crystal, space group, system, method, remark, result, lab value
NiAs-type CrSe, P63/mmc, +1.8% shear strain between [1-100] and [0001], DFT (PBE), not the ground state, density of states within about 0.2 eV of the Fermi level 0.578 states/eV per atom; spin polarisation near the Fermi level 36.41 %; largest spin moment on one atom 3.557 μB; energy relative to the unstrained cell 0.634 meV/atom; shear stress 0.578 GPa, "unstrained CrSe (P63/mmc): ordered moment 2.9 μB (powder, for Cr, in the basal plane, neutron diffraction)"
B2 CoFe, Pm-3m, -, DFT-LDA, -, density of states within about 0.2 eV of the Fermi level 0.963 states/eV per atom; spin polarisation near the Fermi level -65.15 %; largest spin moment on one atom 2.630 μB, "ordered moment 3 μB (CuZn type, for Fe, ordered state)"